Calculated properties

| Crystal | Space group | System | Theory | Cell volume per atom [A^3/atom] | measured |
|---|---|---|---|---|---|
| orthorhombic VInO<sub>4</sub> | - | +0.75% biaxial strain parallel to (100) | r2SCAN | 13.7 | unstrained VInO4 (Cmcm): volume 13.53 Å³/atom (diffraction) |
| Zn<sub>3</sub>S<sub>2</sub>Se | P6<sub>3</sub>mc, #186 | - | PBEsol | 20.2 | - |
| Au<sub>4</sub>Nb | I4/m, #87 | -2.4% axial strain in the [001] direction | PET-OMat-S (machine-learned potential) | 17.8 | - |
| Cd3Hg3S2Se4 | P1 | - | PBEsol | 27.3 | - |
| CdCa<sub>2</sub>TeO<sub>6</sub> | R3, #146 | - | PBEsol | 13.2 | - |
| PdBaSi<sub>3</sub> | I4mm, #107 | - | mBEEF | 19.6 | - |
| AgCoBa<sub>2</sub>C | P4/mmm, #123 | at a pressure of 3 GPa | mBEEF | 23.8 | - |
| ordered Ga<sub>0.8</sub>Al<sub>0.2</sub>P<sub>0.4</sub>Sb<sub>0.6</sub> | Cm, #8 | - | HSE06 | 25.2 | - |
| Al<sub>2</sub>AgNiRu | I4mm, #107 | +1.5% biaxial strain parallel to (001) | optB86b-vdW | 13.9 | - |
| Ag<sub>3</sub>Rb<sub>2</sub>FrP<sub>2</sub> | R-3m, #166 | - | r2SCAN | 29.8 | - |
| AlRu<sub>3</sub>Ti<sub>2</sub> | P4/mmm, #123 | +2.4% biaxial strain parallel to (001) | MS-B86bl | 14.6 | - |
| L12 Al<sub>3</sub>Ti | - | +0.5% axial strain in the [110] direction | HSE12s | 15.5 | - |